HfRuP [P-62m] | DFT (r2SCAN) | bulk modulus K 235 GPa
V-Zn compound V$_4$Zn$_5$ [#139] | DFT (PBE) | bulk modulus K 126 GPa
CuYSrTe₃ [Cmcm] | r2SCAN+rVV10 | bulk modulus K 43 GPa
Nb$_2$NH [#194] | DFT (r2SCAN) | bulk modulus K 259 GPa
neodymium(III) nitride [#225] | DFT (PBE) | bulk modulus K 138 GPa; vs expt.: bulk modulus 146 GPa (high-pressure powder X-ray diffraction)
CsInSnTe$_4$ (cesium indium tin telluride) [#82] | r2SCAN+rVV10 | bulk modulus K 12 GPa
half-Heusler MnAuSb | DFT (r2SCAN) | bulk modulus K 87 GPa
ZnNi₃B₂ [C2/m] | DFT (PBE) | bulk modulus K 196 GPa